| compound | space group | theory | bulk modulus [GPa] | experiment |
|---|---|---|---|---|
| Fe₁₁B₃ | #225 | r²SCAN | 182 | - |
| Mg₂RhAgSb₂ | #115 | r2SCAN+rVV10 | 83 | - |
| NaSiTe₂ | #2 | r2SCAN+rVV10 | 16 | - |
| CuNi₄₀IrTe₃₂ | #6 | r²SCAN | 56 | - |
| Ta₅N₆ | #193 | r²SCAN | 309 | bulk modulus = 287 GPa (powder, synchrotron XRD in a diamond anvil cell to 41 GPa) |
| Fe3NiAl4 | P4/mmm | r²SCAN | 132 | - |
| SnWO4 | P21/c | r²SCAN | 58 | SnWO4 (Pnna): bulk modulus = 73.6 GPa (synchrotron powder XRD in a diamond-anvil cell) |
| Sc₂O | #136 | r²SCAN | 120 | - |
| Tl₂Cd₅Te₈ | #119 | r2SCAN+rVV10 | 33 | - |
| KCu3Ni3In(P2O7)4 | P2 | r2SCAN+U | 121 | - |
| Ba₃Ga₂N₄ | #52 | r²SCAN | 80 | - |
| Cs₆GaAl₃As₂Se₆ | #4 | r2SCAN+rVV10 | 21 | - |
| TiNb₂S₉ | #11 | r2SCAN+rVV10 | 46 | - |
| NbNi8InGa6 | Pm-3m | r2SCAN+rVV10 | 176 | - |
| BaY5O8 | Pmn21 | r²SCAN | 130 | - |
| PdRuIr₂Te₈ | #2 | r2SCAN+rVV10 | 92 | - |
| L12 NiAu₃ | - | r²SCAN | 162 | - |
| SrLaO2(O2) | Cm | r²SCAN | 68 | - |
| Na₂MgSiSe₄ | #5 | r²SCAN | 22 | - |
| KSc₁₁Se₁₆ | #166 | r²SCAN | 25 | - |
| Bi₃IrSi₄Te₁₂ | #146 | r2SCAN+rVV10 | 26 | - |
| La₂Ir₂O₇ | #74 | r²SCAN | 193 | - |
| Sb₂Po₃ | #12 | r2SCAN+D4 | 27 | - |
| Pd7Se2 | P21/c | r²SCAN | 145 | - |